Simulation summary

1. Ca2Co2O5 (space group P4/mmm, No. 123): r2SCAN (remark: not the ground state) volume per atom 11.2 Å3/atom; vs measured: Ca2Co2O5 (Pbcm): volume = 11.94 Å³/atom (100 K, diffraction)